DFT (r2SCAN) run on tetragonal In3RuFe2 (P4/mmm) finished: magnetization M = 0.86 Bohr magnetons per atom
DFT (PBEsol) run on monoclinic RhBa4AsCl2 (P2/m) finished: direction-averaged hole mass mh (harmonic mean) = 1.047 m_0, isotropic shear modulus μ (Hill approximation) = 16.44 GPa, E_Hill = 41.99 GPa, Γ-point frequency of the computational cell's topmost phonon branch = 156.8 1/cm, νH = 0.277, aggregate compressional wave velocity VP = 3.280 km s⁻¹
DFT (PBEsol) run on monoclinic CsH2As (C2) finished: atomic volume = 22.1 Å³/atom
DFT (PBEsol) run on θ-Al2Cu (I4/mcm) finished: DOS within ~0.2 eV of EF = 0.342 states/eV per atom
DFT (r2SCAN) run on D019 Fe3Sn (P63/mmc), -1% uniaxial strain along [1-100] finished: atomic volume = 14.1 Å³/atom; vs experiment: unstrained Fe3Sn (P63/mmc): volume = 13.98 Å³/atom (diffraction)
r2SCAN+SOC run on orthorhombic CuRu2W (Cmcm) finished: atomic volume = 13.6 Å³/atom
DFT (PBEsol) run on MgLaRu2Ge2 (P4mm) (remark: without LO-TO splitting) finished: highest phonon wavenumber at q = 0 (without LO–TO splitting) = 275 1/cm
PET-OMat-S (machine-learned potential) run on tetragonal Mn3Ti2Y (P4/mmm) finished: incompressibility = 77 GPa
rev-vdW-DF2 run on tetragonal Al2SSe2 (I41md) finished: enthalpy of formation = -0.93 eV/atom
MACE-MPA-0 (machine-learned potential) run on rhombohedral CdPdInBa (R3m) (remark: without LO-TO splitting) finished: highest phonon wavenumber at q = 0 (without LO–TO splitting) = 139 1/cm
HISS+SOC run on NbZn2Al (P4/mmm) finished: lowest zone-center optical phonon frequency (negative if imaginary) = 170.4 1/cm
hybrid DFT (HSE06) run on hexagonal MgCd2S3 (P63mc) finished: enthalpy of formation = -1.05 eV/atom
DFT (PBEsol) run on tetragonal Hg2GeSiAs4 (I-4) finished: enthalpy of formation = 0.01 eV/atom
PET-MAD-S 1.6 (machine-learned potential) run on monoclinic ZnMg2C3N6 (C2/m) finished: atomic volume = 10.8 Å³/atom
PET-OMat-S (machine-learned potential) run on trigonal RhKTe2 (P-3m1) finished: incompressibility = 42 GPa
PET-OMAD-S+D3(BJ) (machine-learned potential) run on In2GaAlAs4 (R3m) finished: isotropic average of the lattice thermal conductivity tensor at room temperature = 12.64 W m⁻¹ K⁻¹, lattice thermal conductivity perpendicular to the c axis at room temperature = 14.24 W m⁻¹ K⁻¹, average lattice thermal conductivity of the isotopically pure crystal at room temperature = 12.68 W m⁻¹ K⁻¹